At the DFT-r2SCAN level, Li2CuSi (F-43m) shows an atomic volume of 12.2 Å³ per atom.
At the DFT-r2SCAN level, Sr₃Ti₃O₆(BO₃)₂ (P-62m) shows an atomic volume of 12.1 Å³ per atom.
At the DFT-r2SCAN level, KRh₂P₂ (I4/mmm) shows an atomic volume of 20.0 Å³ per atom. Experiment gives it a volume of 19.59 Å³/atom (diffraction).
At the r2SCAN+rVV10 level, PbTeO₃ (lead tellurite) (P4₁) shows an atomic volume of 16.7 Å³ per atom. In the lab, PbTeO3 (C2/c) shows a volume of 17.79 Å³/atom (diffraction).